Simulation summary

Cu2PdCl4 (C2) by HSEsol → formation energy per atom -0.61 eV/atom
Cu2MnVCl6 (R-3, rhombohedral) by GGA-PBE → formation energy per atom -0.82 eV/atom
Rb2Co2O5 (Cccm) by r²SCAN → formation energy per atom -1.31 eV/atom
SrHgSn (P63mc, hexagonal) by GGA-PBEsol → formation energy per atom -0.63 eV/atom
LaIrZn (P-62m) by r²SCAN → formation energy per atom -0.66 eV/atom
Na3AlP2 (Ibam, orthorhombic) by r²SCAN → formation energy per atom -0.66 eV/atom
CaAgCu4O8 (I-4) by r²SCAN → formation energy per atom -0.97 eV/atom
LuCuTe2 (P21/m, monoclinic) by r²SCAN → formation energy per atom -0.96 eV/atom
SrHfO3 (R-3, rhombohedral) by PBE0 → formation energy per atom -3.41 eV/atom; vs expt.: SrHfO3 (monoclinic): formation enthalpy = -1783.6 kJ/mol, or -3.6972 eV/atom (298 K)
NaRh6As4 (P-6m2, hexagonal) by r²SCAN → formation energy per atom -0.58 eV/atom
EuBrF (P4/nmm, tetragonal) by BEEF-vdW → formation energy per atom -3.06 eV/atom
NpAs2 (P4/nmm, tetragonal) by GGA-PBE → formation energy per atom -0.57 eV/atom
Tl4TeO5 (I4/m, tetragonal) by r2SCAN+rVV10 → formation energy per atom -0.98 eV/atom
Ti6Sn5 (P63/mmc, hexagonal) by r²SCAN → formation energy per atom -0.40 eV/atom
PbFCl-type ZrOS by HSE → formation energy per atom -2.67 eV/atom
Ca2Mn2AsCl5 (P-3m1, trigonal) by r2SCAN+U+rVV10 → formation energy per atom -1.92 eV/atom
La2ZrZn9 (R3m) by r²SCAN → formation energy per atom -0.30 eV/atom
BaC2 (C2/c, monoclinic) by r2SCAN+rVV10 → formation energy per atom -0.09 eV/atom; vs expt.: BaC2 (I4/mmm): formation enthalpy = -18 kcal/mol (298 K)
BaRh2Bi2 (I4/mmm, tetragonal) by r2SCAN+rVV10 → formation energy per atom -0.48 eV/atom
LiMoN2 (R3m, rhombohedral) by r²SCAN → formation energy per atom -0.63 eV/atom; vs expt.: LiMoN2 (R3): formation enthalpy = -390 kJ/mol, or -1 eV/atom (high-temperature calorimetry)
BaRuVF9 (R3m, rhombohedral) by r2SCAN+rVV10 → formation energy per atom -2.89 eV/atom
Li3PdH7 (R3m, rhombohedral) by r²SCAN → formation energy per atom -0.21 eV/atom
Ni2MnSi (Fm-3m, cubic) by r²SCAN → formation energy per atom -0.44 eV/atom
EuBeSi (P63/mmc, hexagonal) by r2SCAN+rVV10 → formation energy per atom -0.48 eV/atom